Calculated properties

- AuAgPb₃ [C2, #5], uniaxial [001] strain of -4.5%: DFT-PBEsol density of states within about 0.2 eV of the Fermi energy 0.420 states/eV per atom, uniaxial tensile stress (negative in compression) -0.239 GPa
- Hf₂ZrV [Imm2, #44], +1% biaxial (001) strain at constant perpendicular cell length: DFT-PBE density of states within about 0.2 eV of the Fermi energy 1.409 states/eV per atom, mean magnitude of the group velocity on the Fermi surface 2.178 10⁵ m/s, spin polarisation of the electronic states near the Fermi level -35.69 %, largest single-site spin moment (m_max) 1.564 Bohr magnetons, elastic strain energy 2.479 meV per atom, mean in-plane normal stress in the tension-positive convention 1.893 GPa
- ScZrCo2In [Cmmm]: DFT (LDA) density of states within about 0.2 eV of the Fermi energy 0.980 states/eV per atom
- TiWNi₂Si₄ [P2/m, #10], P = 2 GPa: DFT-PBEsol density of states within about 0.2 eV of the Fermi energy 0.463 states/eV per atom
- ordered In₀.₅Al₀.₅Bi [Pmmm, #47]: DFT-PBE density of states within about 0.2 eV of the Fermi energy 0.446 states/eV per atom, mean magnitude of the group velocity on the Fermi surface 9.688 10⁵ m/s
- NaSr₂NbS₆ [Fm3̄m, #225]: DFT (LDA) density of states within about 0.2 eV of the Fermi energy 0.784 states/eV per atom
- rock-salt CrN [Fm-3m]: PBEsol+SOC (remark: not the ground state) density of states within about 0.2 eV of the Fermi energy 1.224 states/eV per atom, mean magnitude of the group velocity on the Fermi surface 2.435 10⁵ m/s, largest single-site spin moment (m_max) 1.735 Bohr magnetons [expt.: ordered moment 2.4 μB (for Cr, in the orthorhombic phase below the Néel point, by neutron diffraction)]
- Ge₂Ga₂Se₅ [P3̄m1, #164]: DFT (r2SCAN) density of states within about 0.2 eV of the Fermi energy 0.143 states/eV per atom
- Ti₂PN [P4/mmm, #123]: DFT (LDA) density of states within about 0.2 eV of the Fermi energy 0.578 states/eV per atom, mean magnitude of the group velocity on the Fermi surface 5.121 10⁵ m/s
- MoReS4 [P-6m2]: DFT-PBE density of states within about 0.2 eV of the Fermi energy 0.562 states/eV per atom
- BeAl [Pm3̄m, #221]: DFT-PBE density of states within about 0.2 eV of the Fermi energy 0.304 states/eV per atom, mean magnitude of the group velocity on the Fermi surface 15.04 10⁵ m/s
- Sn₃Se₄Te₂ [P3̄m1, #164]: DFT-PBE density of states within about 0.2 eV of the Fermi energy 0.271 states/eV per atom